r²SCAN run on CNNaO (space group R3m), (0001) biaxial strain, ε = +1.5% finished: electron effective mass = 0.63 m_0
revPBE+D3(BJ) run on zinc-blende CdTe (space group F-43m), -2% uniaxial strain along [111] finished: electron effective mass = 0.07 m_0 [measured: unstrained CdTe (F-43m): electron mass 0.11 m_e (density-of-states)]
PBE run on 3C-carborundum finished: electron effective mass = 0.29 m_0 [measured: electron mass 0.31 m_e (zincblende)]
PW91 run on InN2Sc (space group R-3m) finished: electron effective mass = 0.71 m_0
TPSS run on MgSe3Zn2 (space group I-4m2) finished: electron effective mass = 0.14 m_0
PW91 run on wurtzite aluminium nitride (space group P63mc), (0001) biaxial strain, ε = -1.5% finished: electron effective mass = 0.31 m_0
PBE run on hexagonal zinc monosulfide, (0001) biaxial strain, ε = -1% finished: electron effective mass = 0.19 m_0 [measured: unstrained ZnS (P63mc): electron mass 0.28 m_e (experimental value quoted from Madelung's 1992 compilation)]
PBEsol run on rock-salt magnesium monoxide finished: electron effective mass = 0.34 m_0
PBEsol run on GaAl2P2As (space group P3m1), +1% biaxial strain in the (0001) plane finished: electron effective mass = 0.33 m_0
PBE run on C2K2Pd (space group P-3m1) finished: electron effective mass = 0.36 m_0
PBE run on zinc-blende gallium monophosphide (space group F-43m), +1.6% biaxial (001) strain at constant perpendicular cell length finished: electron effective mass = 0.33 m_0 [measured: unstrained GaP (zincblende, F-43m): electron mass 0.35 m_e]
PBE run on AlBN2 (space group P3m1), -1.5% uniaxial deformation along [1-100] (remark: doubtful) finished: electron effective mass = 0.51 m_0
PBE+D3 run on B2NP (space group Amm2) finished: electron effective mass = 0.60 m_0
LDA run on Cd3STe2 (space group I-4m2) finished: electron effective mass = 0.04 m_0
PBEsol run on AlB2N3 (space group I-4m2), (100) biaxial strain, ε = +0.5% finished: electron effective mass = 0.43 m_0
LDA run on greenockite (cadmium monosulfide) finished: electron effective mass = 0.11 m_0 [measured: electron mass 0.21 m_e (average weighted mass)]